GdYbAl2O6 (P-3m1) by MACE-MPA-0 (machine-learned potential) → B0 137 GPa
orthorhombic Ge4Si (Imma) by Tersoff (force field) → atomic volume 22.1 Å^3/atom
NbVTi2Si4 (Pmmm) by PBE (remark: doubtful: it includes the strain energy of another functional's geometry) → formation energy -0.42 eV per atom
trigonal Ti2Ta3Nb3C4 (P3m1), -0.5% strain applied along the [0001] axis by r²SCAN → DOS near EF (about ±0.4 eV) 0.506 states/eV per atom, strain energy 0.410 meV per atom, uniaxial stress (+ tensile, − compressive) -2.055 GPa
orthorhombic Zr2MoRu3Si3 (Amm2) by PBEsol → formation energy -0.79 eV per atom
TlSe-type TlS, at 2 GPa by r²SCAN → atomic volume 25.2 Å^3/atom; vs measured: TlS (I4/mcm) at ambient pressure: volume 25.76 Å³/atom (diffraction)
CoNiCuAl (P4mm), on the lattice of IrNiCuAl by LAK → magnetic moment 0.52 μB/atom
orthorhombic Hf3N2O3 (Cmcm), +0.75% strain applied along the [001] axis by PBE → conduction-band effective mass 0.91 mₑ
MoSeTe (P-6m2) by r²SCAN+rVV10 → hole effective mass (harmonic mean over directions) 0.988 mₑ
monoclinic Co5Pd2 (C2/m), (100) plane strained biaxially by +3% by PBEsol → atomic volume 12.2 Å^3/atom
tetragonal As2OSe2 (P4/nmm) by MACE-MPA-0+D3(BJ) (machine-learned potential) → lowest optical phonon frequency at Γ (imaginary shown as negative) -176.6 cm-1
tetragonal TiCo2Ni (P4/mmm), +1.6% (100) biaxial strain, out-of-plane dimension fixed by r²SCAN (remark: doubtful) → DOS near EF (about ±0.2 eV) 0.575 states/eV per atom, average vF 2.968 10⁵ m/s, spin polarisation of the electronic states near the Fermi level -86.54 %, largest single-site spin moment (m_max) 1.306 μB
monoclinic WMo3Se3Te5 (Pm) by r²SCAN+D3(BJ) → atomic volume 23.8 Å^3/atom
tetragonal Cs2AgSbI6 (P4/mmm) by r²SCAN → formation energy -1.06 eV per atom
monoclinic Sn2GeSiO8 (C2), (100) plane strained biaxially by -0.75% by PBEsol → conduction-band effective mass 0.46 mₑ
ZnIn2Se4 (I-4), -2% biaxial strain in the (001) plane by PET-OMAD-S (machine-learned potential) → lowest optical phonon frequency at Γ (imaginary shown as negative) 63.63 cm-1
tetragonal PtPd (P4/mmm), at the lattice parameters of PtAu by PBE → B0 129 GPa
orthorhombic HfNbTi2O8 (Cmm2) by PBEsol (remark: doubtful) → DOS near EF (about ±0.4 eV) 0.346 states/eV per atom, spin polarisation of the electronic states near the Fermi level 37.64 %
B3AlP3As (P3m1) by PBEsol (remark: without LO-TO splitting) → top zone-centre optical mode 741 cm-1
orthorhombic Sb2TiFeO6 (Pmm2) by r²SCAN (remark: not the ground state) → magnetic moment 0.40 μB/atom
monoclinic Ta2As3P (Cm), -1% strain applied along the [001] axis by PET-OMat-S (machine-learned potential) (remark: without LO-TO splitting) → top zone-centre optical mode 320 cm-1
LiPd3 (Pm-3m), on the lattice of LiAu3 by r²SCAN → calculated band gap 0.00 eV
PtCu3Sn4 (P2/m), +2% biaxial strain in the (010) plane, other dimensions held by PBE → DOS near EF (about ±0.2 eV) 0.381 states/eV per atom, strain energy 8.663 meV per atom, direction-averaged in-plane stress σip (positive for tension) 3.328 GPa
tetragonal Fe3Co2Ni (P4/mmm), +2% strain applied along the [001] axis by PBE → magnetic moment 2.03 μB/atom